Cu6Zn in R-3, No. 148, substitutional Cd on the Zn site (CdZn), substituted fraction x = 1/4 / BEEF-vdW (remark: doubtful: it includes the strain energy of another functional's geometry) / substitution energy 0.66 eV
CrAu12In3 in P4/mmm, No. 123, neutral Au vacancy (VAu) (site 4 of 5), supercell of 32 atoms / DFT-r2SCAN / mean outward shift of the defect site's first shell of neighbours -0.053 Å / largest shift of a host atom 0.120 Å
In4NAs3 in Amm2, No. 38, neutral antisite In on the As sublattice (InAs) (site 1 of 2), supercell of 32 atoms / DFT-r2SCAN / density of states within about 0.4 eV of the Fermi level 0.169 states/eV per atom
Zr6AlAs2 in P-62m, No. 189 / DFT-HSE06 / volume 20.2 Å³ per atom
BaZn2Ga6 in P4/mmm, No. 123, substitutional Ge on the Ga site (GeGa) (10-fold site), substituted fraction x = 1/24 / SOGGA (remark: doubtful: it includes the strain energy of another functional's geometry) / substitution energy 0.26 eV
Nb2Ir2In in P4/mbm, No. 127, (100) surface plane, thickness t = 7.7 Å / rev-vdW-DF2 (remark: doubtful: it includes the strain energy of another functional's geometry) / surface energy 2.46 J/m²
Co5Pt2Pd in I4/mmm, No. 139, substitutional Ru on the Co site (RuCo) (next to 6 Co, 2 Pd and 4 Pt), substituted fraction x = 1/20 / r²SCAN+rVV10 (remark: doubtful: the cells may differ in a second way, such as a distortion that only some of them made, so their differences needn't come from the stated change) / net spin moment of the cell 44.26 μB
ScHf5C6 in C2/m, No. 12, (010) surface plane, thickness t = 14.7 Å / DFT-r2SCAN / surface energy 3.70 J/m²
Cu2SnS3 in Fdd2, No. 43, (010) surface plane, thickness t = 17.1 Å / DFT-HSE06 / theoretical smallest direct gap 0.834 eV
YC3O6H3 in R3m, No. 160 / DFT-r2SCAN / theoretical widest gap near the Fermi level 4.559 eV / theoretical gap between filled and empty levels 4.559 eV
Ti2V2CN3 in R-3m, No. 166, (11-20) surface plane, thickness t = 4.4 Å / PBEsol+DMFT / largest lasting moment of a d shell in the paramagnet 0.303 μB / largest instantaneous moment of a d shell 1.755 μB / mass enhancement of the quasiparticles 1.293
PbMn2Br6 in C2/m, No. 12 / PBEsol+U+SOC / largest spin moment on one atom 4.605 μB / largest orbital moment on one atom, in size 0.007 μB
L12 Fe3Ga in Pm-3m, No. 221, substitutional Si on the Ga site (SiGa), substituted fraction x = 1/8 / DFT-PBEsol / density of states within about 0.4 eV of the Fermi level 0.663 states/eV per atom / spin polarisation near the Fermi level -17.60 % / net spin moment of the cell 54.46 μB / largest spin moment on one atom 2.348 μB
V12NiSi3 in Pmmm, No. 47, neutral antisite Si on the vanadium sublattice (Si_V) (site 1 of 5), supercell of 32 atoms / DFT-r2SCAN / density of states within about 0.4 eV of the Fermi level 0.986 states/eV per atom
U4N4I3Cl in I4mm, No. 107 / SevenNet-l3i5 (machine-learned potential) / formation energy -1.46 eV per atom
HfZrNi2Ge4 in P4mm, W substituting for Zr, 1 in 4 / DFT-HSE06 / density of states within about 0.4 eV of the Fermi level 0.447 states/eV per atom
Pt3Bi2Se2 in I213, No. 199, substitutional Br on the Se site (BrSe), substituted fraction x = 1/8 / PET-OMat-S (machine-learned potential) / substitution energy 0.67 eV
Ti2TaMo3 in P3m1 / HSEsol / density of states within about 0.2 eV of the Fermi level 0.722 states/eV per atom
PbHfO3 in R3m, No. 160, neutral Pb vacancy (VPb), supercell of 35 atoms / DFT-HSE06 / theoretical widest gap near the Fermi level 4.449 eV / theoretical gap between filled and empty levels 0.000 eV [experimental value: undoped PbHfO3 (perovskite, Pbam): band gap = 3.4 eV (optical measurement)]
Zn4SeS2Te in I-4, No. 82 / DFT-PBEsol / theoretical band gap 1.45 eV
Cu2Sn3, (0001) film, about 13 Å thick, with Sb for the outermost Sn / DFT-r2SCAN / density of states within about 0.2 eV of the Fermi level 0.383 states/eV per atom
SrMgZnGe2 in I-4m2, No. 119, (100) surface plane, thickness t = 8.8 Å / DFT-r2SCAN / theoretical band gap 0.00 eV
Ba2SiSSe3 in P21/m, No. 11, substitutional P on the Se site (PSe) (site 1 of 2), 4.17% P doping / HSE03 / theoretical widest gap near the Fermi level 1.938 eV / theoretical gap between filled and empty levels 1.070 eV / net spin moment of the cell 1 μB / largest spin moment on one atom 0.404 μB
Sc4AsSbBi2 in P2/m, No. 10, neutral Sc vacancy (VSc) (next to 2 As, 3 Bi and 1 Sb), supercell of 32 atoms / DFT-HSE06 / density of states within about 0.4 eV of the Fermi level 0.223 states/eV per atom